First-principles data

compound, space group, system, theory, remark, magnetic moment [Bohr magnetons per atom], lab value
BiCoSbTe4, -, two-dimensional structure, MS2, -, 0.15, -
FePt, "Pm-3m, cubic", -, DFT-PBE, not the ground state, 1.70, "FePt (L1_0, P4/mmm): saturation moment per atom 1.7 μB (approximate value, magnetometry)"
RhNiCl6, "C2, monoclinic", -, DFT (LDA), -, 0.13, -
VTeClBr, "Imm2, orthorhombic", -, PBE+D3(BJ), -, 0.44, -
VTiO4, "P21/c, monoclinic", "-1.5% biaxial strain parallel to (001), zero out-of-plane strain", TPSS, -, 0.17, -
CoCu, P3m1, +1.5% biaxial strain in the (0001) plane, optB88-vdW, -, 0.77, -
MnNiP, Pnma, -, DFT (LDA), -, 0.62, -
Mn2IrFe, "Fm-3m, cubic", [001] axis strained uniaxially by -1%, DFT-PBE, -, 1.76, -
Cu2SiO4, "I41/amd, tetragonal", -, DFT-PBEsol, -, 0.26, -
Fe2PtPd3Ni2, Amm2, -, DFT-PBEsol, -, 1.13, -
Al2AgCo, "P4/mmm, tetragonal", -, DFT (LDA), -, 0.12, -
CoAgCu2, P4/mmm, -, DFT-PBE, -, 0.41, -
MnSb2VO6, "C2/c, monoclinic", -, DFT-r2SCAN, -, 0.60, -
Nd2Ir2O7, Fd-3m, -, DFT-PBE, -, 0.55, -
GaFeCs2S4, "C2, monoclinic", -1.5% (001) biaxial strain, WC, -, 0.00, -
HgMnS2, "P-4m2, tetragonal", -, DFT-HSE06, not the ground state, 1.25, -
TaHfVS6, "P3m1, trigonal", -, PBE+D3(BJ), -, 0.12, -
CrTiNb2N4, "P2/m, monoclinic", using the Hf2TiCrN4 cell parameters, HSEsol, -, 0.00, -
CrMoO4, "Cmm2, orthorhombic", [100] axis strained uniaxially by +2%, DFT-PBE, -, 0.00, -
Ni6CoMn, "P4/mmm, tetragonal", [001] axis strained uniaxially by -1%, DFT-PBEsol, -, 1.09, -
Bi2MnSe2Te2, "R3m, rhombohedral", -1% (0001) biaxial strain, rev-vdW-DF2, -, 0.71, -
L21 GaMnNi2, -, -, DFT-PBE, -, 1.02, saturation moment per atom 1.05 μB
LiNbO3-type TiNiO3, -, -, vdW-DF-C09, -, 0.00, "TiNiO3 (R-3): saturation moment per atom 0.446 μB (in a saturating field, 1.5 K, pulsed-field magnetisation)"
orthorhombic VCrO4, -, [001] axis strained uniaxially by -1.5%, DFT-PBE, -, 0.50, -